DFT results

Ba2La2MnO6 (I4/mmm, #139), uniaxially strained by -1% along [110] by MACE-MPA-0 (machine-learned potential) => volume 17.5 Å³ per atom
diamond-cubic Ge (Fd-3m, #227) by r2SCAN => volume 22.8 Å³ per atom; vs lab value: volume = 22.63 Å³/atom (298 K, diffraction)
Sr2AuC (Cmcm, #63) by PET-MAD-S 1.6 (machine-learned potential) (remark: doubtful: it relaxed to a cell whose proportions differ from the given one's by over 8%) => volume 25.0 Å³ per atom
beta-Ge3N4 (P63/m, #176), uniaxially strained by +0.8% along [0001] by PET-OMat-S+D3(BJ) (machine-learned potential) => volume 12.6 Å³ per atom
ordered Hf0.5Zr0.5O2 (Pc, #7), uniaxially strained by +1% along [010] by LDA => volume 10.9 Å³ per atom
La3Ni4Sn4 (Immm) by PBE => volume 22.9 Å³ per atom
CuAlTe2 (P3m1, #156), -2% equibiaxial strain in (0001) by AM05 => volume 26.5 Å³ per atom
ordered Sr0.5Ba0.5ZrO3 (Amm2, #38) by vdW-DF-cx (remark: doubtful) => volume 14.5 Å³ per atom
NaHF2 (R-3m) by PBE+D4 => volume 12.2 Å³ per atom; vs lab value: volume = 11.98 Å³/atom (diffraction)
InGaP2 (R-3m) by PBE => volume 19.2 Å³ per atom
TiCr2Ge6 (C222, #21), -4.5% equibiaxial strain in (001) by BLYP => volume 15.2 Å³ per atom
VTiGe2 (P-6m2, #187) by PBEsol => volume 15.0 Å³ per atom
La2Lu2N3F3 (Pm) by r2SCAN => volume 15.8 Å³ per atom
BaSr2Ru3O9 (P4/mmm) by MACE-MPA-0 (machine-learned potential) => volume 12.9 Å³ per atom
CdTe (P6222, #180) by PBE+D3 => volume 31.2 Å³ per atom; vs lab value: CdTe (F-43m): volume = 34.01 Å³/atom (diffraction)
MoFeAl6 (C2/m, #12), -1.2% equibiaxial strain in (100) by PBEsol => volume 13.9 Å³ per atom
Ti2Hf3Nb2C7 (Imm2, #44) by PET-MAD-S 1.6 (machine-learned potential) => volume 11.4 Å³ per atom
Li2AgP (Cmcm, #63) by MACE-MPA-0 (machine-learned potential) => volume 16.9 Å³ per atom
Cd2MgN2 (I4/mmm, #139) by PBEsol => volume 15.0 Å³ per atom
Co6PdNi (Pm, #6) by EAM (force field) => volume 11.7 Å³ per atom
ordered Sc0.5Al0.5N (P3m1, #156), at a pressure of 10 GPa by PBEsol => volume 11.0 Å³ per atom
cubic perovskite SrNbO3 (Pm-3m), at 5 GPa by PBEsol => volume 12.7 Å³ per atom; vs lab value: SrNbO3 (Pnma) at ambient pressure: volume = 13.07 Å³/atom (diffraction)
TiHf2NbO8 (Pmmm) by PBEsol => volume 11.7 Å³ per atom
RuRhCo (Imm2) by PET-OMat-S (machine-learned potential) => volume 12.8 Å³ per atom